Computed values

According to DFT-LDA, a Nb atom occupying a Ti lattice site (NbTi) in ZrTi2N3 (space group I4/mmm, no. 139) (1 of 10 replaced) has an average DOS within approximately ±0.4 eV of the Fermi level of 0.408 states/eV per atom.
At the PET-OMat-S (machine-learned potential) level, a neutral La vacancy in a sheet of LaCI (24-atom cell, from the pure elements) shows a defect formation enthalpy ΔHf of 4.10 eV.
According to DFT (PBEsol), a neutral vacancy on the Ga sublattice (VGa) in CuGaO2 (space group Pna21, no. 33) (32-atom supercell) (remark: doubtful) has a net magnetic moment of the simulation cell (spin only) of 3 Bohr magnetons.
According to HSE06@PBE, the HInO2 (100) surface (space group Pmn21, no. 31) (thickness t = 16.7 Å) has a computed band gap Eg of 3.08 eV. In the lab, HInO2 (Pmn21) shows an optical gap of 3.7 eV (at an unstated temperature, by diffuse reflectance, on a powder).